Calculated properties

| compound | symmetry | functional | result | expt. |
|---|---|---|---|---|
| Cs2Hg2F7 | P-1 | DFT (r2SCAN) | μ_0M_s 0.051 T | - |
| Ta2MnFe3 | P63/mmc | DFT (r2SCAN) | μ_0M_s 0.30 T; spin polarisation at the Fermi level -1 % | - |
| MnBr2Cl | Pnna | r²SCAN+U+rVV10 | μ_0M_s 0.46 T; spin polarisation at the Fermi level 100 % | - |
| Sr5Zn2Bi | I4/mcm | DFT (r2SCAN) | μ_0M_s 0.074 T; spin polarisation at the Fermi level 44 % | - |
| Ba3Fe2TiO9 | P-3m1 | r²SCAN+U | μ_0M_s 0.18 T | - |
| VNi4Pt4 | I4/mmm | DFT (r2SCAN) | μ_0M_s 0.25 T; spin polarisation at the Fermi level -54 % | - |
| AgMoCl6 | R-3 | r²SCAN+U+rVV10 | μ_0M_s 0.064 T; spin polarisation at the Fermi level 100 % | - |
| In3NpBr7 | Cm | r²SCAN+rVV10 | μ_0M_s 0.094 T | - |
| Sr8Pd2Ga | Cm | DFT (r2SCAN) | μ_0M_s 0.024 T; spin polarisation at the Fermi level -27 % | - |
| Rh2ZrIn | Fm-3m | DFT (r2SCAN) | μ_0M_s 0.073 T; spin polarisation at the Fermi level 13 % | - |
| Sc12Ni6Pt | Im-3 | DFT (r2SCAN) | μ_0M_s 0.13 T; spin polarisation at the Fermi level -41 % | - |
| double perovskite Sr2LuIrO6 | - | DFT (r2SCAN) | μ_0M_s 0.17 T; spin polarisation at the Fermi level -100 % | - |
| Am2Ge2O7 | Fd-3m | DFT (r2SCAN) | μ_0M_s 1.08 T | - |
| Cr5SnSe8 | Cm | DFT (r2SCAN) | μ_0M_s 0.61 T; spin polarisation at the Fermi level 100 % | - |
| ordered Hf0.25Zr0.75Fe2 | R3m | DFT (r2SCAN) | μ_0M_s 0.94 T; spin polarisation at the Fermi level 2 % | - |
| U2Ta6O19 | Cmcm | r²SCAN+U | μ_0M_s 0.13 T | - |
| PdPt2Ag | R-3m | DFT (r2SCAN) | μ_0M_s 0.12 T; spin polarisation at the Fermi level -43 % | - |
| CaNpF6 | Fm-3m | r²SCAN+U | μ_0M_s 0.20 T | - |
| Na2Cr2AsSe6 | C2/m | DFT (r2SCAN) | μ_0M_s 0.23 T | - |
| Y2In | P-62m | DFT (r2SCAN) | μ_0M_s 0.20 T; spin polarisation at the Fermi level 47 % | - |
| RbMgUBr6 | P-31c | r²SCAN+U | μ_0M_s 0.10 T | - |
| Ba2Sr6RhIn | Fm-3m | DFT (r2SCAN) | μ_0M_s 0.002 T; spin polarisation at the Fermi level 12 % | - |
| Y3NiAg | C2/m | DFT (r2SCAN) | μ_0M_s 0.059 T; spin polarisation at the Fermi level 13 % | - |
| Cs3Ca2PuCl9 | P-3m1 | r²SCAN+U | μ_0M_s 0.14 T | - |
| CrCoRh4Ga2 | P4/mmm | DFT (r2SCAN) | μ_0M_s 0.56 T; spin polarisation at the Fermi level 75 % | - |
| ZnNiCoF6 | P-31c | r²SCAN+U | μ_0M_s 0.12 T | - |
| UV2O6 | P42/mnm | r²SCAN+U | μ_0M_s 0.45 T | - |
| Ti3Mo2Si3 | Amm2 | DFT (r2SCAN) | μ_0M_s 0.037 T; spin polarisation at the Fermi level -3 % | - |
| Chevrel-phase KMo6S8 | - | DFT (r2SCAN) | μ_0M_s 0.053 T; spin polarisation at the Fermi level 39 % | - |
| spinel CdCr2S4 | Fd-3m | DFT (r2SCAN) | μ_0M_s 0.51 T | saturation moment per atom 0.8571 μB |
| CoNiPd4 | Cmmm | DFT (r2SCAN) | μ_0M_s 0.60 T; spin polarisation at the Fermi level -63 % | - |
| Sr2FePtO6 | C2/m | r²SCAN+U | μ_0M_s 0.094 T; spin polarisation at the Fermi level -72 % | - |